Formula & Symmetry & Case & measured & Functional & Result \\
\hline
UZnBa$_2$O$_6$ & Fm$\bar{3}$m & - & a = 8.397 Å (experimental value quoted from Galasso) & DFT (r2SCAN) & lattice constant a 8.398 Å \\
Ca3V2O8 & C2/m & Mg substituting for V, 1 in 8 & - & DFT (PBEsol) & net spin moment of the cell 3 μB; largest spin moment on one atom 0.671 μB \\
WTa(311) surface & Fd$\bar{3}$m & 3.9 Å thick & - & HISS & work function 3.80 eV \\
Ga$_4$Mg$_6$Ba & P$\bar{6}$m2 & neutral Mg on the Ga site (Mg$_\text{Ga}$) (9-fold site), 33-atom cell, μ$_i$ = μ$_i$(pure element) & - & DFT (r2SCAN) & formation energy 1.61 eV \\